Crystal, Symmetry, System, Theory, Remark, Net moment [μB/atom], expt.
Au5Mn2Sb, I4/mmm, -, PBEsol, -, 0.0, -
L10 NiFe, -, -, M06-SX, -, 1.9, "Fe0.5Ni0.5 (alloy, Fm-3m): saturation moment per atom 1.65 μB (magnetisation)"
NbVF6, "I4/mmm, No. 139", -, HSE06, -, 0.0, -
RuCoNi2, Imm2, -, r2SCAN, -, 1.0, -
Mn5Co3Ni6, "Cm, No. 8", -, PBEsol, doubtful, 0.2, -
Cs2CrO3, "Cmce, No. 64", -, r2SCAN, -, 0.0, -
V2OH2F2, C2/c, +3.6% shear strain between [010] and [001], HSE06, -, 0.6, -
Ru2Co3Rh, "Pmm2, No. 25", -, PBEsol, doubtful: two programs disagree under PBEsol, 0.6, -
Mn2AgAl3, "P4/mmm, No. 123", -3% strain applied along the [001] axis, PBEsol, -, 0.6, -
MnFeCo3PtNi2, "P2/m, No. 10", (001) plane strained biaxially by +1.2%, HSE06, -, 1.8, -
VFe2Ni3, "P4/mmm, No. 123", -, r2SCAN, -, 1.2, -
CoNi2Ga, P4/mmm, -1% biaxial strain in the (001) plane, AM05, -, 0.5, -
NiVO4, "Imma, No. 74", (001) plane strained biaxially by +2.4%, r2SCAN, -, 0.2, -
FeCoGa, P3m1, on the lattice of FeCoAl, TASK, -, 1.2, -
EuFCl, "P4/nmm, No. 129", +1% strain applied along the [001] axis, PBEsol, -, 2.3, -
CoPt2Ni9, "P4/mmm, No. 123", -1.6% strain applied along the [100] axis, r2SCAN, -, 0.8, -